DFT results

At the DFT (LDA) level, Li$_4$NBr (R$\bar{3}$m, No. 166) shows a volume of 13.0 Å³ per atom. At the DFT (r2SCAN) level, MgBi2O6 (P42/mnm) (+3% uniaxial strain along [001]) shows a volume of 12.8 Å³ per atom. At the MACE-MPA-0 (machine-learned potential) level, NiPt3 (R-3m) shows a volume of 14.6 Å³ per atom. According to PET-OMat-S (machine-learned potential), BaPtTe (I41md) has a volume of 29.9 Å³ per atom. At the DFT (r2SCAN) level, ZrNbCr4 (F-43m) shows a volume of 14.3 Å³ per atom. According to DFT (PBEsol), ZrFeRhGa intermetallic (F$\bar{4}$3m, No. 216) has a volume of 14.3 Å³ per atom. At the AM05 level, HgIn$_2$Se$_4$ (mercury indium selenide) (P$\bar{4}$2m, No. 111) shows a volume of 29.1 Å³ per atom. Experimentally, HgIn2Se4 (I-4) has a volume of 28.00 Å³/atom (diffraction). At the DFT (r2SCAN) level, AuAg2 (C2/m) (-0.75% biaxial strain in the (001) plane) shows a volume of 17.3 Å³ per atom.